With PET-OMat-S (machine-learned potential), we obtain for cubic LaFeO3 (Pm-3m) (at 2 GPa) a volume of 12 Å³/atom. When LaFeO3 (Pnma) at ambient pressure is measured, the volume is 12.11 Å³/atom (diffraction).
With EAM (force field), we obtain for Co2NiCu2 (R3m) (-1.5% biaxial strain in the (0001) plane) a volume of 11 Å³/atom.
Calculations on LaNi6Si4 (P-6m2) with GGA-PBE yield a volume of 13 Å³/atom.
With GGA-PBE, we obtain for Pb₃ZrTi₂O₉ (P4/mmm) a volume of 13 Å³/atom.
With PBE+D3(BJ), we obtain for WMo₃S₄Se₄ (P3m1) (-2% biaxial strain in the (0001) plane) a volume of 18 Å³/atom.
With GGA-PBEsol, we obtain for ordered Ta₀.₅Nb₀.₅Se₄ (P422) a volume of 22 Å³/atom.
Calculations on lanthanum aluminium oxide (LaAlO₃) (Imma) with optB88-vdW yield a volume of 11 Å³/atom. As measured, LaAlO3 (Pm-3m) has a volume of 11.08 Å³/atom (diffraction).
With DFT-LDA, we obtain for ZrVF₆ (Fm-3m) a volume of 16 Å³/atom. Experimentally, it has a volume of 16.74 Å³/atom (diffraction).
With GGA-PBE, we obtain for CrWN₂ (Pmm2) (-1% uniaxial strain along [010]) a volume of 9 Å³/atom.
With PET-OMat-S+D3(BJ) (machine-learned potential), we obtain for 6H-zinc monosulfide (started as P63mc (form 1)) a volume of 19 Å³/atom. Experimentally, ZnS (16-layer polytype, P63mc) has a volume of 19.78 Å³/atom (diffraction).
Calculations on ZnWO4 (P2/c) with GGA-PBEsol yield a volume of 11 Å³/atom. When it is measured, the volume is 11.03 Å³/atom (diffraction).
With rev-vdW-DF2, we obtain for bismuth scandium oxide (BiScO₃) (P4mm) a volume of 14 Å³/atom. Experimentally, BiScO3 (C2) has a volume of 13.73 Å³/atom (diffraction).
With SevenNet-l3i5 (machine-learned potential), we obtain for Na2SiO3 (Cmc21) a volume of 13 Å³/atom. As measured, it has a volume of 12.58 Å³/atom (diffraction).
With DFT-LDA, we obtain for AlB7N8 (Imm2) a volume of 9 Å³/atom.
With r2SCAN meta-GGA, we obtain for ordered Al₀.₇₅In₀.₂₅As (P-43m) a volume of 24 Å³/atom.
Calculations on ordered Ga₀.₇₅Al₀.₂₅N (P3m1) with GGA-PBEsol yield a volume of 11 Å³/atom.